First-principles data

ZrPtSSe₃, two-dimensional crystal
functional: HISS+SOC
remark: doubtful
E_vac − E_VBM: 6.12 eV

TaNb2SiC4 (P3m1), neutral Ta-on-Si antisite, 32-atom cell
functional: HSE06
average DOS within approximately ±0.4 eV of the Fermi level: 0.309 states/eV per atom

YRuIrSi₂ (I4̄m2, no. 119), neutral Y-site vacancy (V_Y), 25-atom supercell, referenced to the pure elements
functional: rev-vdW-DF2
remark: doubtful: it includes the strain energy of another functional's geometry
formation energy E_f: 5.12 eV

LaZn₂GaGe (Cmme, no. 67), Ni-on-Ge substitution (Ni_Ge), on 1 of 6 sublattice sites
functional: r2SCAN
average DOS within approximately ±0.4 eV of the Fermi level: 0.279 states/eV per atom

MgNi₃ (P4̄m2, no. 115), neutral Ni-site vacancy (V_Ni) (16-fold site), Mg-rich limit, 24-atom supercell
functional: r2SCAN
formation energy E_f: 0.92 eV

AlSn₄, (001)-oriented film, thickness of about 13 Å, with substitution of the outermost Sn by Ge
functional: HSE06
computed band gap: 0.00 eV

Y3GaN (R-3m)
functional: LDA
average DOS within approximately ±0.4 eV of the Fermi level: 0.367 states/eV per atom

LuPtSn (P31m, no. 157), neutral Sn-on-Pt antisite defect (Sn_Pt) (next to 3 Lu and 6 Sn), 27-atom host supercell
functional: r2SCAN+D3(BJ)-ATM+SOC
average DOS within approximately ±0.4 eV of the Fermi level: 0.293 states/eV per atom

Sc2AlSi2 (P4/mbm), (100) surface, 13.1 Å film
functional: PBEsol
E_surf: 1.64 J m-2

Ga₃Al₂NP₄ (010) surface (Cm, no. 8), 7.5 Å thin film
functional: PBEsol+D3(BJ)
E_vac − E_VBM: 5.50 eV

CaYNi₂As₂ (P3̄m1, no. 164), neutral As-site vacancy (V_As), 24-atom supercell, referenced to the pure elements
functional: LDA
remark: doubtful: it includes the strain energy of another functional's geometry
formation energy E_f: 4.42 eV

VRu₃Si₂ (110) surface (P4/mmm, no. 123), 6.2 Å thin film
functional: MACE-MPA-0 (machine-learned potential)
E_surf: 2.02 J m-2

Mg₄IrPtIn₂ (112̄0) surface (P6̄m2, no. 187), 11.5 Å thin film
functional: LDA
vacuum work function: 4.09 eV

Ge₃SSeTe (010) surface (Cm, no. 8), 7.9 Å thin film
functional: HSE06
E_vac − E_VBM: 5.09 eV

Ta₂NbMoSe₈ (Imm2, no. 44), neutral native Ta interstitial (Taᵢ), 24-atom supercell, referenced to the pure elements
functional: rVV10
remark: doubtful: the cells may differ in a second way, such as a distortion that only some of them made, so their differences needn't come from the stated change
formation energy E_f: -0.47 eV

YCuSi (P4/nmm, no. 129), neutral Cu-site vacancy (V_Cu), 24-atom supercell, referenced to the pure elements
functional: SevenNet-0 (machine-learned potential)
formation energy E_f: 0.98 eV

LaTaO4 (Cmc21), C substituting for O (site 3 of 4), 1 in 16
functional: r2SCAN
total spin magnetic moment of the cell: 2 μB
maximum local spin moment: 0.735 μB

beta-magnesium silver antimonide
functional: r2SCAN
computed band gap: 0.00 eV
measured: MgAgSb (I-4c2): band gap = 0.16 eV (estimate from experiment)

BiInTe₃ (P2₁/m, no. 11), two-dimensional crystal, 1-layer
functional: HSE06+D3
E_vac − E_CBM: 4.46 eV

TaNiPt (Pmmn)
functional: MS-PBEl
average DOS within approximately ±0.4 eV of the Fermi level: 0.628 states/eV per atom

2H-niobium diselenide, Al-on-Nb substitution (Al_Nb), on 1 of 8 sublattice sites
functional: GFN1-xTB (tight binding)
remark: doubtful: it relaxed to a cell whose proportions differ from the given one's by over 8%
average DOS within approximately ±0.4 eV of the Fermi level: 1.019 states/eV per atom

MgSc₄PtCu₂ (101̄0) surface (R3̄m, no. 166), 5.4 Å thin film
functional: r2SCAN+D3(BJ)-ATM
average DOS within approximately ±0.2 eV of the Fermi level: 0.904 states/eV per atom

TiSn₃S₆Se₂ (P3m1, no. 156)
functional: TPSSh
computed widest band gap in the vicinity of the Fermi level: 0.984 eV
computed energy gap between occupied and unoccupied states: 0.984 eV

Ru4IrCo5 (P3m1)
functional: r2SCAN
remark: doubtful: it includes the strain energy of another functional's geometry
heat of formation: 0.10 eV/atom

Pt₂PdAl (P4/mbm, no. 127), Ir-on-Pt substitution (Ir_Pt), on 1 of 16 sublattice sites
functional: PBEsol
unit-cell edge length a: 5.302 Å
lattice parameter c: 4.140 Å
doped-site bond distance d_avg, averaged over the 13 nearest neighbours: 2.783 Å
atomic volume change ΔΩ/Ω_0: -0.170 %

Cu₂₁Si₂Ge (Immm, no. 71)
functional: r2SCAN
average DOS within approximately ±0.4 eV of the Fermi level: 0.268 states/eV per atom
mixing enthalpy with respect to Fm3̄m Cu₇Si and Fm3̄m Cu₇Ge: -0.721 meV per atom

Sc₂HfGa, (110)-oriented film, approximately 9 Å thick, indexed in the ordered unit cell, with Pb on the outermost Ga sites
functional: LDA
vacuum work function: 4.22 eV

Ru₄GeSi₃ (P4/mmm, no. 123), Ga-on-Ge substitution (Ga_Ge), on 1 of 4 sublattice sites
functional: LDA
average DOS within approximately ±0.4 eV of the Fermi level: 0.197 states/eV per atom

Mg₉Si₅ (P6₃/m, no. 176), Bi-on-Si substitution (Bi_Si) (site 3 of 3), on 1 of 10 sublattice sites
functional: PBEsol
energy of substitution: 0.05 eV

beryllium oxide (P4₂/mnm, no. 136), Cd-on-Be substitution (Cd_Be), on 1 of 32 sublattice sites
functional: PBEsol
computed widest band gap in the vicinity of the Fermi level: 5.620 eV
computed energy gap between occupied and unoccupied states: 5.620 eV
measured: undoped BeO (P63mc): band gap = 10.6 eV

InGa₄Bi (112̄0) surface (P6/mmm, no. 191), 9.5 Å thin film
functional: r2SCAN
vacuum work function: 4.08 eV

InTeS2 (R-3m)
functional: WC
average DOS within approximately ±0.2 eV of the Fermi level: 0.331 states/eV per atom
average Fermi velocity: 5.638 10⁵ m/s